Ca2YMg3 in P4/mmm, no. 123 by optB88-vdW -> E_f -0.10 eV/atom
η-manganese(II) nitride in I4/mmm, no. 139 by PET-OMat-S (machine-learned potential) -> volume 9.7 Å³/atom
Tb2Mn3CoSi4 in C222, no. 21 by PBEsol -> net magnetization 1.68 μB/atom
Y3LiCu2 in P4/mmm, no. 123, on the lattice of Y3PdCu2 by HSE12 -> DOS within ~0.2 eV of E_F 0.446 states/eV per atom
Ag2C in Fm-3m, no. 225 by r²SCAN+rVV10 -> DOS within ~0.4 eV of E_F 0.520 states/eV per atom
LaCu3Si in P4mm, no. 99 by HSE06 (remark: doubtful: it includes the strain energy of another functional's geometry) -> E_f -0.35 eV/atom
Ni2CuSn in I4/mmm by r2SCAN -> E_f -0.10 eV/atom
Ge3P4 in P31c, no. 159 by PBEsol -> volume 21.5 Å³/atom
CsClF6 in R-3, no. 148 by PET-MAD-S 1.6 (machine-learned potential) -> lowest optical-branch frequency at the BZ center (negative for an imaginary mode) 72.38 1/cm
BiAlO2S in P4mm, no. 99 by PBEsol -> lowest optical-branch frequency at the BZ center (negative for an imaginary mode) 135.7 1/cm
InAl3P3Bi in P3m1, no. 156 by LDA -> DOS within ~0.2 eV of E_F 0.108 states/eV per atom
HgCd2S2Se in R3m by r2SCAN -> CBM effective mass 0.07 m_e
Ba2ZnH6 in P-3m1, no. 164, +2.4% biaxial strain in the (0001) plane by r2SCAN -> a 5.655 angstrom, c 4.510 angstrom, ρ_calc 4.602 g/cc, mean nearest-neighbour distance 2.059 angstrom, shortest Ba–X distance (X in the first shell) 2.732 angstrom, maximum distance from Ba to its first-shell neighbors 2.896 angstrom
KNaCa2I2Br4 in Amm2, no. 38 by MGGAC -> CBM effective mass 0.88 m_e
MgSe (magnesium selenide) in P4_2/mnm, no. 136 by HSE06 -> calculated energy band gap 3.64 eV; vs measured: MgSe (zinc blende, F-43m): band gap = 4.05 eV (300 K)
HfZrS3Se in Pm by rVV10 -> direction-averaged hole mass m_h (harmonic mean) 0.675 m_e, isotropic shear modulus μ (Hill approximation) 23.86 GPa, aggregate Young's modulus Y (VRH) 59.08 GPa, Poisson's ratio from the Hill-averaged bulk and shear moduli 0.238
TaTiNb4Si4 in P4/m, no. 83, -0.5% biaxial strain in the (001) plane by PBEsol -> volume 15.3 Å³/atom
InSbS4 in P2/m, no. 10, -0.5% uniaxial strain along [010] by optPBE-vdW (remark: without LO-TO splitting) -> ω_max(Γ) 323 1/cm
Ga2B2P3Sb in R3m by SCAN (remark: doubtful: it includes the strain energy of another functional's geometry) -> E_f -0.12 eV/atom
TiV3O6 in R3 by PBEsol -> DOS within ~0.2 eV of E_F 0.496 states/eV per atom, spin polarization P close to the Fermi level 52.56 %, max. atomic spin moment m_s 1.166 Bohr magnetons
RbSiH2 in C2, no. 5, +1% biaxial strain in the (100) plane by r2SCAN -> volume 24.5 Å³/atom
BaY2O4 (barium yttrium oxide) in Fd-3m, no. 227 by r2SCAN (remark: without LO-TO splitting) -> ω_max(Γ) 565 1/cm
NaBrCl2 in P6_3/mmc, no. 194 by PBEsol+D4 (remark: without LO-TO splitting) -> ω_max(Γ) 319 1/cm
BaSr5Si2O10 in Fmm2, no. 42, -3.6% biaxial strain in the (001) plane by r2SCAN -> maximum distance from Si to its first-shell neighbors 1.635 angstrom, out-of-plane strain ε_⊥ for the (001) orientation 3.740 %
Pb3O4 in P21/c by r²SCAN+rVV10 -> ρ_calc 8.889 g/cc, mean nearest-neighbour distance 2.178 angstrom, a 8.412 angstrom, cell parameter along the b axis 5.171 angstrom, c 5.930 angstrom, conventional-cell β 96.79 degrees; vs measured: Pb3O4 (P42/mbc): density = 8.925 g/cm³
SrMgTe2 in R-3m, no. 166 by B3LYP -> calculated energy band gap 2.89 eV
hexagonal Ge2Bi2Te5 in P-3m1 by rVV10 -> volume 32.7 Å³/atom
Pb4SeS2Te in Cmmm, no. 65 by optB88-vdW (remark: doubtful: it includes the strain energy of another functional's geometry) -> E_f -0.57 eV/atom
In2GaAlSb4 in P-4m2 by PET-OMat-S+D3(BJ) (machine-learned potential) -> isotropic shear modulus μ (Hill approximation) 21.23 GPa, aggregate Young's modulus Y (VRH) 55.03 GPa, elastic constant C11 78.43 GPa, elastic constant C12 20.93 GPa, elastic constant C13 36.10 GPa, elastic constant C33 62.08 GPa
TaNbCo6 in Fm-3m, +2% biaxial strain in the (110) plane by r²SCAN+rVV10 -> DOS within ~0.2 eV of E_F 0.740 states/eV per atom, strain energy per atom 15.69 meV atom⁻¹, average in-plane stress (tensile positive) 10.39 GPa
HgNi in Pm-3m, no. 221 by r2SCAN -> volume 15.0 Å³/atom; vs measured: HgNi (P4/mmm): volume = 13.99 Å³/atom (diffraction)
FrTl2NbSe3S in Cm, no. 8 by PBEsol -> polycrystalline longitudinal elastic wave velocity v_l 2.133 km s⁻¹, aggregate shear-wave velocity V_S 1.065 km s⁻¹, Debye temperature from elastic constants 111.4 K